DFT results

With PBEsol, we obtain for CuOSSr (space group Cmcm, No. 63) an average volume per atom of 18 A^3/atom.
Calculations on ordered Cd0.5Hg0.5Te (space group P-6m2, No. 187) (initial space group Amm2) with PBE (remark: doubtful) yield a mean density of states in a window of roughly ±0.2 eV centred on EF of 0.228 states/eV per atom.
With LAK, we obtain for simple cubic Ge an average volume per atom of 20 A^3/atom. As measured, Ge (Fd-3m) has a volume of 22.64 Å³/atom (298 K, diffraction).
Calculations on T′-CuNd2O4 (space group I4/mmm, No. 139) (-3% equibiaxial strain in (001)) with r2SCAN yield a total DOS at the Fermi energy of 1.615 states/eV per atom, a spin polarization around the Fermi energy of 95.11 % and a highest spin moment of any atom of 2.819 μ_B. In experiments on CuNd2O4 (I4/mmm), the ordered moment is 1.3 μB (for Nd, roughly, at 0.4 K, by neutron scattering, on a single crystal).
With PBE, we obtain for Ca2O6ScTa (space group P4/mmm, No. 123) a directionally averaged hole effective mass (harmonic mean) of 1.470 m_0.
With PBE, we obtain for Al4As2InP3 (space group R3m, No. 160) (+1.6% equibiaxial strain in (0001)) an average volume per atom of 24 A^3/atom.
Calculations on a two-dimensional (2D) nanosheet of Cl3Ga4N3 with PBE yield an average electron effective mass of 0.32 m_0.
Calculations on FeMoSn (space group P63/mmc, No. 194) (-3% equibiaxial strain in (0001)) with PBEsol yield a magnetic moment per atom of 0.0 μB/atom.
Calculations on beta-Fe2O5P (uniaxial strain ε = +1.6% along [001]) with PBEsol yield a magnetic moment per atom of 0.0 μB/atom.
Calculations on InP (space group P4/mmm, No. 123) with PBEsol+D3(BJ) (remark: doubtful) yield a mean density of states in a window of roughly ±0.2 eV centred on EF of 0.474 states/eV per atom and a mean carrier speed at the Fermi energy of 10.72 10⁵ m/s.
Calculations on AgInOS (space group P3m1, No. 156) (under 4 GPa) with PET-OMat-S (machine-learned potential) yield an average volume per atom of 19 A^3/atom.
With PW91, we obtain for ZrSiC2 (space group P3m1) (P3m1 order with 38% unlike pairs) (remark: doubtful: it includes the strain energy of another functional's geometry) a total-energy difference E − E(ordered P63mc) of -39.18 meV/atom.
Calculations on CoCu (space group P-6m2) (+1% uniaxial strain along [11-20]) with LDA yield a magnetic moment per atom of 0.8 μB/atom.
Calculations on HfNbO6Pb2 (space group P4/mmm, No. 123) with MACE-MPA-0 (machine-learned potential) (remark: without LO-TO splitting) yield a top zone-centre optical mode of 628 cm-1.
With r2SCAN, we obtain for Cu3Pt (space group C2/m, No. 12) (-1.5% equibiaxial strain in (100)) a mean density of states in a window of roughly ±0.2 eV centred on EF of 0.349 states/eV per atom, a mean carrier speed at the Fermi energy of 6.980 10⁵ m/s, an energy relative to the unstrained structure of 6.514 meV/atom and an average of the two in-plane principal stresses (tension taken as positive) of -5.452 GPa.
With PBEsol, we obtain for ordered Ge0.2Si0.8C (space group R3m, No. 160) (with the lattice vectors of SnSi4C5) a theoretical band gap of 1.5 eV.
Calculations on Co2InSb (space group P21, No. 4) (uniaxial strain ε = +1.5% along [001]) with PBEsol (remark: doubtful: the average over energy may be far from the value at the Fermi level itself, and can even change the other way) yield a mean density of states in a window of roughly ±0.2 eV centred on EF of 0.601 states/eV per atom.
Calculations on GeN2OSi (space group Cm, No. 8) (-2.25% equibiaxial strain in (001)) with PBE yield a theoretical minimum direct band gap of 3.701 eV.
With PBE, we obtain for NaHg2 (space group P6/mmm) an average volume per atom of 26 A^3/atom. In the lab, it shows a volume of 23.58 Å³/atom (diffraction).
Calculations on CoLi2Mn3O8 (space group R3m, No. 160) (-1% equibiaxial strain in (0001)) with SevenNet-0 (machine-learned potential) yield an energy relative to the unstrained structure of 1.519 meV/atom and an average of the two in-plane principal stresses (tension taken as positive) of -2.433 GPa.
Calculations on InAlN2 (space group P-4m2) (on the lattice of GaAlN2) with revTPSS yield an average electron effective mass of 0.21 m_0.
With PBEsol, we obtain for InO3Sc (space group R32, No. 155) (+3% equibiaxial strain in (0001)) a directionally averaged hole effective mass (harmonic mean) of 2.353 m_0, an energy relative to the unstrained structure of 21.37 meV/atom and an average of the two in-plane principal stresses (tension taken as positive) of 9.440 GPa.
Calculations on O3-NaO2Ru (uniaxial strain ε = -1.5% along [0001]) with r2SCAN yield a magnetic moment per atom of 0.2 μB/atom.
With PBEsol, we obtain for Cu2InO4Sc (space group P2/m, No. 10) (remark: doubtful) a directionally averaged hole effective mass (harmonic mean) of 3.482 m_0.